Simulation summary

In₂O₆Zn₃ (space group R3m, No. 160)
functional: evGW0 from r2SCAN
smallest direct gap from eigenvalue self-consistent GW0: 2.81 eV
experimental value: In2O6Zn3 (lamellar, wurtzite-type ZnO slabs interspersed with InO3 lamella, R-3m): band gap = 2.6 eV

BeBr₆Mg₂ (space group P3̄1m, No. 162)
functional: r2SCAN
ion-clamped dielectric constant: 3.43

Ag₃ClK₂ (space group P321, No. 150)
functional: r2SCAN
spectral width of the transparent region above the lowest plasmon frequency: 0.00 eV
spectral bandwidth of optical hyperbolicity: 1.45 eV
chroma in the L*a*b* color space: 8
L*: 85
a* (redness/greenness): -1
CIE 1976 colour parameter b*: 8

YAlO₃ (yttrium orthoaluminate) (space group R3̄c, No. 167)
functional: G0W0@r2SCAN (with r2SCAN's spin-orbit coupling added)
calculated smallest direct gap from G0W0 with spin-orbit coupling: 7.76 eV
calculated minimum direct gap minus fundamental gap from G0W0 with spin-orbit coupling: 0.04 eV

Ba₂CaO₆Se (space group Fm3̄m, No. 225)
functional: r2SCAN with independent particles and G0W0's gap
high-frequency dielectric constant ε∞ in the independent-particle approximation: 3.54
Abbe number: 56.4
polarization-dependent absorption edge shift: 0.00 eV
absorption coefficient at 285 nm: 0.00 per μm

GeInLiS₄ (space group Imma, No. 74)
functional: r2SCAN
electronic contribution to the dielectric constant from r2SCAN: 7.54

O₄TaTl₃ (space group Imm2, No. 44)
functional: r2SCAN+rVV10
crystallographic density Dx: 8.69 g cm⁻³
decomposition energy (negative if stable): 65 meV/atom
energy of cohesion: 5.12 eV/atom

CsBrF₄ (cesium tetrafluorobromate) (space group Immm, No. 71)
functional: r2SCAN+rVV10
crystallographic density Dx: 4.26 g cm⁻³
decomposition energy (negative if stable): -74 meV/atom
energy of cohesion: 2.77 eV/atom

Ac₄Au₃Rh₃Y₅ (space group R3, No. 146)
functional: r2SCAN
volume: 28.1 Å^3/atom

InPd₂Sb (space group Fm3̄m, No. 225)
functional: HSE06
crystallographic density Dx: 10.15 g cm⁻³

LaO₂TeY (space group Cmcm, No. 63)
functional: r2SCAN
electron density-of-states effective mass: 5.09 m₀
electron effective mass in the lightest direction: 2.57 m₀
electron effective mass in the heaviest direction: 8.01 m₀
CB to CB+1 separation ΔE at the CBM k-point: 0.23 eV
DOS effective mass md* for holes: 2.94 m₀
lowest hole effective mass in any crystal direction: 0.39 m₀

BaSi₂ (barium disilicide) (space group P6/mmm, No. 191)
functional: r2SCAN+rVV10
net magnetic moment μ: 0.00 μB/atom

La₃Lu (space group Pm3̄m, No. 221)
functional: r2SCAN
crystallographic density Dx: 7.00 g cm⁻³
energy of cohesion: 4.00 eV/atom
Fermi-level density of states: 1.14 per eV per atom

CaHgNa₂ (space group Pmmn, No. 59)
functional: r2SCAN+rVV10, for the best-conducting or the mean polarisation
ħω_p of the lowest plasmon (most conductive polarisation or polarisation average): 5.14 eV

TaReP (space group Pnma), wavelength: 633, thickness: 10
functional: PBEsol
chroma in the L*a*b* color space: 3
planar-surface αs: 42 %
light transmittance τv of a layer of thickness 10 nm under daylight illumination: 21 %
spectral bandwidth of optical hyperbolicity: 0.00 eV
difference in %R between polarizations (λ = 633 nm): 4 points

CaRh₂Si₂ (space group I4/mmm, No. 139)
functional: r2SCAN
volume: 16.6 Å^3/atom

CsNaMoSe4 (space group I-4)
functional: r2SCAN+rVV10
E_form: -0.86 eV/atom

Ba₃O₉W₂ (space group R3̄m, No. 166)
functional: r2SCAN
crystallographic density Dx: 7.71 g cm⁻³
decomposition energy (negative if stable): -2 meV/atom
energy of cohesion: 6.32 eV/atom

ScTiNbO6 (space group P42)
functional: r2SCAN
E_form: -3.32 eV/atom

As₄BeCdSi₂ (space group Pc, No. 7)
functional: r2SCAN, of the electrons alone, at long wavelengths
double refraction: 0.087
refr. index: 3.228

AlH₃ (aluminum hydride) (space group Pm3̄m, No. 221)
functional: HSE06
calculated lowest direct bandgap: 5.23 eV
experimental value: AlH3 (R-3c): optical gap = 3.72 eV (powder, UV-vis diffuse reflectance absorption edge)

InTeI (space group P21/c)
functional: r2SCAN, of the electrons alone, at long wavelengths
double refraction: 0.415
refr. index: 2.504

BaNNi (space group P4₂/mmc, No. 131)
functional: r2SCAN+rVV10
net magnetic moment μ: 0.00 μB/atom

CsCuMgS₂ (space group I4̄m2, No. 119)
functional: r2SCAN, of the electrons alone
double refraction: 0.145
refr. index: 2.139